Computed values

- 2H delafossite silver cobalt oxide, +0.75% biaxial strain in the (0001) plane: r²SCAN volume per atom 11.0 Å³/atom
- tantalum pentoxide in Pmmn, orthorhombic: PET-OMAD-S (machine-learned potential) (remark: doubtful) volume per atom 13.8 Å³/atom [experiment: Ta2O5 (Pmmm): volume = 12.73 Å³/atom (diffraction)]
- AlInCO in R3m, at 20 GPa: PET-MAD-S 1.6 (machine-learned potential) volume per atom 12.4 Å³/atom
- MoN3TiV in Imm2, orthorhombic: WC DOS within ~0.2 eV of E_F 0.628 states/eV per atom
- K3LiO4V in C2/c, monoclinic: PBE+U formation energy per atom -1.96 eV per atom
- IrSi4Ti3 in Pm, monoclinic, +1% biaxial strain in the (001) plane: GGA-PBEsol volume per atom 14.3 Å³/atom
- F3MnNaO in P21, monoclinic: PBE+U total magnetic moment per atom 0.50 μB/atom
- BaPbHf2O6 in P4/mmm, -1% biaxial strain in the (001) plane: DFT-LDA ε_⊥ (normal to the (001) plane) 0.515 %
- C2MnO6 in P21/c, monoclinic, +2.4% biaxial strain in the (001) plane: r2SCAN+D3(BJ) largest on-site spin moment 3.001 μB, energy difference ΔE with respect to the unstrained lattice 0.365 meV atom⁻¹, direction-averaged in-plane stress σ_ip (positive for tension) 0.376 GPa
- MnNi3PdPt3 in P4mm, tetragonal: GGA-PBEsol DOS within ~0.2 eV of E_F 1.316 states/eV per atom, spin polarization near E_F -4.74 %, largest on-site spin moment 3.174 μB
- HfO8SiSn2 in Pmmm, orthorhombic, +1% biaxial strain in the (001) plane: SevenNet-0 (machine-learned potential) energy difference ΔE with respect to the unstrained lattice 3.883 meV atom⁻¹, direction-averaged in-plane stress σ_ip (positive for tension) 5.299 GPa
- F6MgNiRb2 in R-3m, rhombohedral: PBE+U formation energy per atom -3.08 eV per atom
- AgSb3Sn in Cm, monoclinic: GGA-PBE minimum optical phonon frequency ω_min at the Γ point (imaginary modes negative) -45.23 cm-1
- MgO4Ti2 in Fd-3m, cubic, at 10 GPa: DFT-LDA volume per atom 10.0 Å³/atom
- S3Sb2Sc2Te3, 2D sheet: GGA-PBEsol CBM depth below vacuum 4.28 eV
- MoS3SeW in P3m1, trigonal: PBE+D3(BJ) volume per atom 17.9 Å³/atom